DFT results

Ba2IrNiO6 (No. 225) | PBEsol | magnetic moment 0.49 μB per atom
SrAg2PbCl6 (No. 148), +1.5% uniaxial strain along [1-100] | r2SCAN (remark: without LO-TO splitting) | maximum zone-center phonon frequency (no LO-TO splitting) 227 cm-1
YFBr2 (No. 194) | rVV10 | min. optical phonon freq. at Γ (imag. as negative) 20.95 cm-1
MoWO4Cl4 (No. 6) | HSE06 | calculated band gap 3.24 eV
CdZn2In2O6 (No. 160) | r2SCAN+D3(BJ)-ATM | heat of formation -1.58 eV per atom
AlZr3 (No. 25) | r2SCAN | electronic density of states near the Fermi level (within about 0.2 eV) 0.955 states/eV per atom | mean Fermi velocity ⟨vF⟩ 2.505 10⁵ m/s | intraband plasma frequency ωp (isotropic average) 3.188 eV | direction-averaged resistivity scaling figure of merit (ρ0λ) 15.61 10⁻¹⁶ Ω m²
AgCu5 (No. 123), at 20 GPa | PBEsol | min. optical phonon freq. at Γ (imag. as negative) 102.5 cm-1
CsKRb2Li4Te4 (No. 107), -1.5% biaxial strain in the (001) plane | PBEsol | calculated minimum direct band gap 2.352 eV
Rb2TaCl6 (No. 225) | PBEsol | min. optical phonon freq. at Γ (imag. as negative) 42.04 cm-1
KLi2BiS4 (No. 121) | SevenNet-0 (machine-learned potential) | elastic stiffness constant C44 10.15 GPa | Poisson's ratio (Voigt–Reuss–Hill average) 0.323 | vL (polycrystal) 3.391 km s⁻¹ | aggregate shear-wave velocity VS 1.734 km s⁻¹ | Debye temperature derived from elastic moduli 196.4 K
Ru2InSn (No. 123) | r2SCAN | electronic density of states near the Fermi level (within about 0.2 eV) 0.369 states/eV per atom | intraband plasma frequency ωp (isotropic average) 5.600 eV | Drude ħω_p (ab-plane component) 5.558 eV | bare c-axis plasma frequency ωp,c 5.683 eV | direction-averaged resistivity scaling figure of merit (ρ0λ) 12.60 10⁻¹⁶ Ω m² | basal-plane resistivity scaling figure of merit (ρ0λ) 12.76 10⁻¹⁶ Ω m²
In3B3AlAs7 (No. 160) | PBEsol | heat of formation 0.17 eV per atom
SrYIn4 (I-4m2) | HSE06 | heat of formation -0.38 eV per atom
YNi2Al3 (No. 191) | r2SCAN | electronic density of states near the Fermi level (within about 0.2 eV) 0.491 states/eV per atom
Ag3SO4F (No. 215) | PBEsol | incompressibility 74 GPa
HfTaNi4Si4 (No. 65) | HSEsol | incompressibility 215 GPa
SrO3 (Aea2) | HSE06 | calculated band gap 4.48 eV
Zr2CoAl8 (P4/mmm) | PBEsol | elastic stiffness constant C33 229.1 GPa | elastic stiffness constant C44 76.26 GPa | Poisson's ratio (Voigt–Reuss–Hill average) 0.224 | vL (polycrystal) 7.176 km s⁻¹ | aggregate shear-wave velocity VS 4.280 km s⁻¹ | Debye temperature derived from elastic moduli 557.4 K
MgNiCuZn (F-43m), at 5 GPa | PBEsol (remark: without LO-TO splitting) | maximum zone-center phonon frequency (no LO-TO splitting) 333 cm-1
K2CdGeSe4 (I-42m) | PET-OMat-S (machine-learned potential) | Voigt–Reuss–Hill shear modulus 10.03 GPa | Young's modulus E in the Hill approximation 25.82 GPa | elastic stiffness constant C11 33.12 GPa | elastic stiffness constant C12 13.09 GPa | elastic stiffness constant C13 7.47 GPa | elastic stiffness constant C33 64.45 GPa
VPdNi2Ge2 (No. 99) | rMS-RPBEl (remark: doubtful: it includes the strain energy of another functional's geometry) | heat of formation -0.36 eV per atom
molybdenum diphosphide (No. 12), -3% biaxial strain in the (001) plane | HISS | calculated band gap 0.00 eV; vs experimental value: unstrained MoP2 (orthorhombic Cmc21): band gap = 0 eV (metallic, no gap)
TaMo (No. 227) | r2SCAN | calculated density 13.76 g/cm^3 | nearest-neighbor distance averaged over all atoms 2.790 Å | lattice constant a 6.442 Å | average Ta-site bond length (8 nearest neighbors) 2.790 Å
LiMg2NS (No. 123) | r2SCAN | calculated density 2.533 g/cm^3 | nearest-neighbor distance averaged over all atoms 2.180 Å | lattice constant a 4.112 Å | unit cell dimension c 3.940 Å | average Mg-site bond length (2 nearest neighbors) 2.056 Å